{"compound": "Al3PAs2", "space_group": "C2", "system": "(100) facet, thickness t = 17.8 Å", "method": "hybrid DFT (HSE06)", "calculated minimum direct band gap [eV]": 1.630}
{"compound": "RhGeTe", "space_group": "Pbca", "method": "DFT (r2SCAN)", "calculated minimum direct band gap [eV]": 0.486}
{"compound": "ZnRbP", "space_group": "P6_3/mmc", "system": "(11-20) facet, thickness t = 8.1 Å", "method": "DFT (LDA)", "calculated minimum direct band gap [eV]": 1.032}
{"compound": "Bi2S2Te", "space_group": "R-3m", "method": "HISS+SOC", "calculated minimum direct band gap [eV]": 0.643}
{"compound": "AgAuAl2O4", "space_group": "P-6m2", "system": "(11-20) surface, 4.3 Å film", "method": "hybrid DFT (HSE06)", "calculated minimum direct band gap [eV]": 1.830}
{"compound": "SnCu2Cl6", "space_group": "R-3", "method": "r²SCAN+D3(BJ)", "calculated minimum direct band gap [eV]": 0.904}
{"compound": "Ca2SiO4", "space_group": "C2/c", "system": "(001) surface, 8.9 Å film", "method": "hybrid DFT (HSE06)", "calculated minimum direct band gap [eV]": 5.452}
{"compound": "Mo2SeTe3", "space_group": "Cm", "method": "hybrid DFT (HSE06)", "calculated minimum direct band gap [eV]": 1.422, "reciprocal of the direction-averaged inverse hole effective mass [mₑ]": 1.231}
{"compound": "MgTi3O6", "system": "(11-20) film, about 8 Å thick (on the ordered crystal's own axes), with Se for the outermost O", "method": "HISS", "calculated minimum direct band gap [eV]": 1.149}
{"compound": "Al2AsSb", "space_group": "R-3m", "system": "(010) facet, thickness t = 3.8 Å", "method": "hybrid DFT (HSE06)", "remark": "doubtful", "calculated minimum direct band gap [eV]": 0.728}
{"compound": "TlAuBr4", "space_group": "C2/m", "system": "nanosheet, layer count 1", "method": "DFT (LDA)", "calculated minimum direct band gap [eV]": 0.846}
{"compound": "Na2KSb", "system": "(110)-cut slab, approximately 8 Å thick, with Li on the outermost Na sites", "method": "HISS+SOC", "calculated minimum direct band gap [eV]": 0.917}
{"compound": "Zn2Hg3Se2Te3", "space_group": "Cm", "system": "(010) facet, thickness t = 8.7 Å", "method": "hybrid DFT (HSE06)", "calculated minimum direct band gap [eV]": 1.701}
{"compound": "Al2In2N3P", "space_group": "P3m1", "system": "(11-20) facet, thickness t = 8.5 Å", "method": "hybrid DFT (HSE06)", "calculated minimum direct band gap [eV]": 0.991}
{"compound": "AsSBr", "space_group": "P2_1/m", "method": "r²SCAN+D3(BJ)-ATM", "calculated minimum direct band gap [eV]": 1.501}
{"compound": "Ge2Sb2SeTe4", "space_group": "Cm", "system": "(010) surface, 11.8 Å film", "lab value": "Ge2Sb2SeTe4 (alloy, R-3m): band gap 0.59 eV (film, FTIR reflectance and ellipsometry)", "method": "HSEsol", "calculated minimum direct band gap [eV]": 1.188}
{"compound": "CuBiS2", "space_group": "Fdd2", "system": "(100) surface, 3.8 Å film", "lab value": "bulk CuBiS2 (Pnma): band gap 1.65 eV", "method": "HISS", "calculated minimum direct band gap [eV]": 2.616}
{"compound": "IrCuS2", "space_group": "P2_1/m", "system": "(100) facet, thickness t = 11.8 Å", "method": "hybrid DFT (HSE06)", "calculated minimum direct band gap [eV]": 1.888}
{"compound": "BaAg3Sb2", "space_group": "C2/m", "system": "(110) surface, 4.4 Å film", "method": "HISS", "calculated minimum direct band gap [eV]": 0.403}
{"compound": "W2SeTe3", "space_group": "P2_1/m", "system": "nanosheet, 2-layer", "method": "GW (G0W0 from PBEsol)", "calculated minimum direct band gap [eV]": 1.528}
{"compound": "ZnMg2SSe2", "space_group": "Cmc2_1", "system": "(100) facet, thickness t = 12.3 Å", "method": "hybrid DFT (HSE06)", "calculated minimum direct band gap [eV]": 3.629}
{"compound": "AuFrI2Cl", "space_group": "I4/mmm", "system": "(100) facet, thickness t = 8.1 Å", "method": "HISS", "calculated minimum direct band gap [eV]": 2.338}
{"compound": "Bi2O2ClBr", "space_group": "P4mm", "system": "nanosheet, 2-layer", "method": "r²SCAN+rVV10", "calculated minimum direct band gap [eV]": 3.272}
{"compound": "ferroelectric orthorhombic HfO2", "system": "(110) facet, thickness t = 3.6 Å", "lab value": "bulk HfO2 (phase not stated): smallest direct gap 5.9 eV", "method": "DFT (LDA)", "calculated minimum direct band gap [eV]": 4.199}
{"compound": "TiZr3O8", "space_group": "Cmmm", "system": "(100) facet, thickness t = 10.1 Å", "method": "DFT (r2SCAN)", "calculated minimum direct band gap [eV]": 2.789}
{"compound": "Y2MgBaO5", "space_group": "Immm", "system": "(100) facet, thickness t = 3.8 Å", "method": "HSE12", "calculated minimum direct band gap [eV]": 4.077}
{"compound": "AlSCl", "space_group": "P3m1", "method": "HSE06+D3", "calculated minimum direct band gap [eV]": 5.176}
{"compound": "AuFrSe", "space_group": "Cmcm", "system": "(100) facet, thickness t = 10.9 Å", "method": "sX-LDA", "calculated minimum direct band gap [eV]": 1.869}
{"compound": "Au2SrSiSe4", "space_group": "I222", "system": "(100) facet, thickness t = 16.4 Å", "method": "hybrid DFT (HSE06)", "calculated minimum direct band gap [eV]": 2.032}
{"compound": "SnZrS2Se2", "space_group": "Pmn2_1", "system": "nanosheet, layer count 1", "method": "HSE06+D3(BJ)", "calculated minimum direct band gap [eV]": 1.622}
{"compound": "IrSiTe", "space_group": "P21/c", "system": "(010) surface, 9.4 Å film", "method": "hybrid DFT (HSE06)", "calculated minimum direct band gap [eV]": 0.537}
{"compound": "Tl3SeF", "space_group": "P2_1/m", "system": "(010) facet, thickness t = 8.4 Å", "method": "hybrid DFT (HSE06)", "calculated minimum direct band gap [eV]": 2.332}